NiCo2Ge2 [P3m1]
functional: OFR2
D(E) averaged from about 0.2 eV below to about 0.2 eV above EF: 0.861 states/eV per atom

CuInSe2 (copper indium diselenide) [P3m1]
functional: DFT-r2SCAN
wavenumber of the lowest-lying optical phonon at the Brillouin zone centre (negative if imaginary): 35.04 cm⁻¹
direction-averaged lattice contribution to the thermal conductivity at 300 K: 3.842 W/(m K)
lattice thermal conductivity perpendicular to the c axis at 300 K: 4.727 W/(m K)
mean phonon thermal conductivity κph at 300 K, excluding phonon-isotope scattering: 3.862 W/(m K)
measured: CuInSe2 (I-42d): thermal conductivity = 0.086 W/(cm K) (273 K), thermal conductivity = 4.6 W/(m K) (300 K)

InGa6As5Sb2 [Imm2], -1% biaxial strain in the (001) plane
functional: DFT-PBEsol
remark: without LO-TO splitting
maximum zone-center phonon frequency (no LO-TO splitting): 263 cm⁻¹

WPd2Ag [P4/mmm], -0.75% biaxial strain in the (001) plane
functional: DFT-PBEsol
average volume per atom: 15.1 Å3/atom

K2GeH6 [Fm-3m]
functional: DFT (LDA)
harmonic average of the effective mass of holes over crystal directions: 0.666 mₑ
polycrystalline shear modulus in the Voigt-Reuss-Hill approximation: 13.59 GPa
Young's modulus (Voigt–Reuss–Hill average): 34.43 GPa
elastic stiffness constant C11: 39.61 GPa
elastic stiffness constant C12: 17.15 GPa

AgMg5 [P-62m]
functional: DFT (LDA)
D(E) averaged from about 0.4 eV below to about 0.4 eV above EF: 0.274 states/eV per atom

InSnSb [P63mc], +1.2% [0001] uniaxial strain
functional: r²SCAN+D3(BJ)
theoretical band-gap energy: 0.00 eV

Ge7SSe5Te [R3m]
functional: PET-OMat-S (machine-learned potential)
bulk modulus B0: 34 GPa